Simulation summary

tin bismuth niobium oxide (Sn$_{2}$BiNbO$_{6}$) (space group R3), uniaxially strained by +4.5% along [11$\bar{2}$0], zero transverse strain by DFT-LDA → hole effective mass (harmonic mean over directions) 0.655 m₀
NaYPo2 (space group R-3m) by DFT (PBEsol) → theoretical density 6.685 g/cc, mean nearest-neighbor separation 3.175 Å, unit-cell edge length a 4.457 Å, cell parameter along the c axis 22.95 Å, average distance from the Na site to its 6 nearest neighbors 3.273 Å
KTlCl4 (space group I41/a) by DFT (PBEsol) → cell volume per atom 30.1 A^3/atom [experimental value: volume = 30.33 Å³/atom (diffraction)]
ScIrPdB2 (space group I-4m2), on the lattice of ScIrCoB2 by HSE06 hybrid DFT → theoretical bandgap 0.00 eV
Y-La-Al compound YLaAl$_{4}$ (space group F$\bar{4}$3m) by DFT (PBEsol) → ΔE$_{f}$ -0.51 eV atom⁻¹
lead cadmium bromide (Pb$_{2}$CdBr$_{6}$) (space group P$\bar{3}$1m), under uniaxial strain of -1% in the [11$\bar{2}$0] direction by rev-vdW-DF2 → cell volume per atom 33.5 A^3/atom
FePd6Mn (space group P4/mmm) by DFT (PBEsol) → cell volume per atom 14.1 A^3/atom
Fe-Co-Ni compound Fe$_{8}$CoNi (space group P3m1) by DFT (PBEsol) → ΔE$_{f}$ 0.01 eV atom⁻¹